Simulation summary

Compound  Symmetry  Case  experiment  Functional  Remark  Result
zinc telluride (ZnTe)  F-43m  -3.6% equibiaxial strain in (001)  unstrained ZnTe (F-43m): volume 28.08 Å³/atom (diffraction)  optB86b-vdW  -  V/N 27.8 A^3/atom
Na5Li3Te4  P-43m  -  -  GGA-PBEsol  -  hole effective mass (harmonic mean over directions) 0.580 m₀; Voigt–Reuss–Hill shear modulus 10.48 GPa; VRH-averaged elastic modulus E 27.17 GPa; frequency of the highest optical mode at Γ in the computed cell 274.8 cm^-1; energy of mixing ΔE_mix (reference states: Li2Te and Na2Te, both in space group Fm-3m) 41.70 meV/atom; VRH Poisson's ratio 0.297
fcc metallic lead  -  -  volume 30.33 Å³/atom (diffraction)  MEAM (force field)  -  V/N 30.3 A^3/atom
VHf2CN2  P3m1  -  -  r2SCAN+rVV10  -  computed Eg 0.00 eV
hcp lutetium  -  [0001] axis strained by +2%, remaining dimensions unchanged  -  GGA-PBEsol  without LO-TO splitting  highest Γ-point phonon frequency 117 cm^-1
IrSe2  P42/mnm  -  -  r²SCAN  -  mean density of states in a window of roughly ±0.2 eV centred on EF 1.131 states/eV per atom
AlB2-type niobium diboride  P6/mmm  -1% equibiaxial strain in (11-20)  -  CHGNet 0.3.0 (machine-learned potential)  -  V/N 9.4 A^3/atom
Hg2Na  Fd-3m  fixed NaAg2 cell  -  GGA-PBEsol  -  lowest zone-centre optic mode frequency (negative when imaginary) -34.94 cm^-1
Ti2CuAl  P3m1  -  -  EAM (force field)  without LO-TO splitting  highest Γ-point phonon frequency 284 cm^-1
InBN2  P-4m2  +1% (110) biaxial strain, out-of-plane dimension fixed  -  HSE06@PBE  -  computed direct gap Eg,dir 1.857 eV
NbSiAs  P4/nmm  -3.6% biaxial strain in the (001) plane, other dimensions held  unstrained NbSiAs (P4/nmm): resistivity 410 μΩ cm (300 K)  GGA-PBEsol  doubtful: the k-mesh, or the interpolation on it, may be too coarse  resistivity ρ at 300 K 24.7 μΩ cm
hexagonal yttrium disilicide  -  -  YSi2 (phase not stated): band gap 0 eV (metallic, no gap)  rSCAN  -  computed Eg 0.00 eV